Calculated properties

Zr₂W₂C₃ [R3m]; r2SCAN; N(E) within ~0.4 eV of E_F: 0.369 states/eV per atom
SiO₂ (silica), film, in (110) orientation,, about 12 Å thick, with Se for the outermost O; PBE0@PBE; E_vac − E_CBM: 3.24 eV
Si₃Ge₂Sn (112̄0) surface [P3m1], 4.0 Å film, hydrogen-capped; PBEsol; calculated VBM–CBM gap: 1.99 eV
MgZn₅O₆ [P31m]; MACE-MPA-0 (machine-learned potential); Hill shear modulus: 40.60 GPa; Young's modulus E in the Hill approximation: 110.2 GPa; elastic stiffness constant C11: 189.1 GPa; elastic stiffness constant C12: 109.3 GPa; elastic stiffness constant C13: 92.89 GPa; elastic stiffness constant C33: 194.9 GPa
GaAlN2 [P3m1]; LDA; lattice constant a: 3.124 Å; c-axis length: 5.061 Å
ScNbSi₂ (010) surface [Pmc2₁], 5.2 Å film; r2SCAN; N(E) within ~0.2 eV of E_F: 0.819 states/eV per atom
ordered In₀.₅GaAl₀.₅S₃ [Cm], freestanding sheet, 2 layers; PBE+D3(BJ); calculated smallest direct gap: 0.983 eV
In₃P₂Sb (112̄0) surface [P3m1], 6.6 Å film; LDA (remark: doubtful: it includes the strain energy of another functional's geometry); surface formation energy: 0.64 J m⁻²
mohite (dicopper tin trisulfide), (010) face, 16.9 Å film; r2SCAN; E_vac − E_CBM: 4.73 eV
WSSe, neutral Se-on-S antisite in a sheet, 36-atom cell; PBE (remark: doubtful); E_vac − E_CBM: 3.98 eV
hexagonal cesium cadmium bromide, Ag_{Cd} center, 1 in 6; LDA; highest spin moment of any atom: 0.250 Bohr magnetons
Al₃NO₃ [R3̄m]; SCAN; calculated maximum gap around the Fermi energy: 4.867 eV; calculated HOMO-LUMO energy gap ΔE_HL: 4.867 eV
Ru₈CuAl₇ [I4/mmm], Zn_{Al} center (site 2 of 3), 1 in 14; r2SCAN; substitution energy E_sub: 1.80 eV
Hf₂ZrW₃N₆ [P6̄], neutral Vac_{Hf} center (site 2 of 2), 36-atom cell, from the pure elements; PET-OMat-S (machine-learned potential); defect formation energy: 3.34 eV
VWMoSi₆ (100) surface [Fmm2], 6.7 Å film; PBE; work function Φ: 4.32 eV
ordered Bi₂S₀.₅Se₂.₅, freestanding sheet; PBE (remark: doubtful); ionization potential: 5.91 eV
Cs₂AuCuO₂ (010) surface [C2/m], 11.6 Å film; PBEsol+U; ionization potential: 2.35 eV
HfTiCO [R3m], neutral Vac_{Hf} center, 28-atom cell; PBE; N(E) within ~0.4 eV of E_F: 0.329 states/eV per atom
Sb₃GaSe₂S₂Te₂ [Cm]; vdW-DF-C09; formation energy per atom: -0.32 eV atom⁻¹
ordered Si₀.₅Ge₀.₂₅Sn₀.₂₅ [P3m1], neutral Si_{Sn} center, 36-atom cell; PBEsol; N(E) within ~0.4 eV of E_F: 0.086 states/eV per atom
SnGe2Se3 [Cm], (010) surface, 4.0 Å film; HSEsol; calculated smallest direct gap: 1.972 eV
ordered In₀.₅Ga₀.₅Se [R3m], freestanding sheet, 3 layers; r2SCAN+rVV10; calculated VBM–CBM gap: 1.08 eV
In₂NP (112̄0) surface [P3m1], 7.8 Å film; HSE03; E_vac − E_CBM: 4.50 eV
InGaAlP₃ (010) surface [Imm2], 4.0 Å film; HSE06@PBE; calculated smallest direct gap: 2.463 eV
C11b tungsten disilicide (100) surface, 6.5 Å film; PET-OMat-S (machine-learned potential); surface formation energy: 2.59 J m⁻²
NaNbO₃ (sodium niobate) [R3c]; r2SCAN; volume: 12.0 Å^3/atom; vs measured: volume = 11.93 Å³/atom (84 K, diffraction)
CuPt-ordered Ga₀.₅Al₀.₅As; HSE06; calculated smallest direct gap: 1.492 eV
Mg₄PbP₂As₂ [P4/mmm], neutral Vac_{P} center, 36-atom cell; r2SCAN (remark: doubtful: the cells may differ in a second way, such as a distortion that only some of them made, so their differences needn't come from the stated change); mean radial displacement of the defect's first coordination shell (positive outward): -0.047 Å; greatest distance moved by any host atom: 2.062 Å
NbW₃S₄Se₄ [Cm]; r2SCAN+D3(BJ); mean layer spacing: 6.294 Å
ordered FeSe₀.₂₅S₀.₇₅, freestanding sheet; PBEsol; average nearest-neighbor distance: 2.159 Å; z_max − z_min of the atomic positions: 2.597 Å; lattice constant a: 5.042 Å; average distance between S and its 4 nearest neighbours: 2.142 Å; average distance between Se and its 4 nearest neighbours: 2.284 Å
RhNiAs (100) surface [P4/nmm], 7.1 Å film; r2SCAN (remark: doubtful: it includes the strain energy of another functional's geometry); surface formation energy: 1.65 J m⁻²
Ba2TiPbO6 [Fm-3m], Rb substituting for Ba, 1 in 6; PBEsol; calculated maximum gap around the Fermi energy: 1.456 eV; calculated HOMO-LUMO energy gap ΔE_HL: 0.000 eV